DFT results

formula; symmetry; system; observed; functional; remark; result
Ca4Ti3O10 (calcium titanium oxide); I4/mmm; -; Ca4Ti3O10 (Pbca): formation enthalpy = -5671.7 kJ/mol, or -3.4578 eV/atom (298 K); GGA-PBEsol; -; ΔEf -3.21 eV atom⁻¹
tetragonal Sr2NiWO6; -; [001] axis strained uniaxially by +2%; -; PBEsol+U; -; magnetic moment 0.20 μB per atom
intermetallic Ti5CuNi2; P42/mmc; -; -; EAM (force field); -; compression modulus 115 GPa
Fr4Mg2TeSe3; Cm; -; -; MS2; doubtful: it includes the strain energy of another functional's geometry; ΔEf -1.25 eV atom⁻¹
BaGa2GeO6; R-3; -; -; SCAN; doubtful; reciprocal of the direction-averaged inverse hole effective mass 2.582 m_e
thortveitite-type In2Ge2O7; -; biaxially strained by -3.6% in the (100) plane; -; HSE06+BSE; -; BSE refractive index at 589 nm 1.959
intermetallic Ta5V3; P4/mmm; -; -; PET-OMAD-S (machine-learned potential); -; "polycrystalline shear modulus in the Voigt-Reuss-Hill approximation 28.63 GPa; VRH-averaged elastic modulus E 81.39 GPa; elastic stiffness c11 227.8 GPa; elastic stiffness c12 149.0 GPa; elastic stiffness c13 139.7 GPa; elastic stiffness c33 237.8 GPa"
ZrTaNbWS8; Cm; -; -; r2SCAN+D3(BJ); -; ⟨dNN⟩ (W site, 6-fold coordination) 2.437 Å
ordered Mo0.25W0.75Rh2; Pm; -; -; GGA-PBEsol; -; "electronic density of states near the Fermi level (within about 0.4 eV) 0.740 states/eV per atom; E − E(Cm ordering) -0.088 meV atom⁻¹"
TaCrW2C3; R3m; -; -; PET-MAD-S 1.6 (machine-learned potential); -; volume 10.9 A^3/atom
intermetallic CrAl3; I4/mmm; -; -; LDA; not the ground state; "electronic density of states near the Fermi level (within about 0.2 eV) 0.410 states/eV per atom; spin polarization P close to the Fermi level 11.74 %; largest on-site spin moment 2.515 Bohr magnetons"
CO2; C2/m; -; CO2 (Pa-3): volume = 14.82 Å³/atom (150 K, diffraction); HSE; -; volume 10.1 A^3/atom
Cu2Sc2SiGeSe8; C2; -; -; GGA-PBEsol; -; theoretical VBM–CBM gap 0.96 eV
intermetallic Ta3Ir4Ag; P4/mmm; -; -; r²SCAN; -; volume 16.1 A^3/atom
C4Cl3CoO4Pb; R3; -; -; r2SCAN+D3(BJ); -; "elastic stiffness c33 21.64 GPa; elastic stiffness c44 3.97 GPa; Poisson's ratio νH in the Hill approximation 0.294"
HfTaNbWSi2; Cm; -; -; HSE; -; theoretical VBM–CBM gap 0.00 eV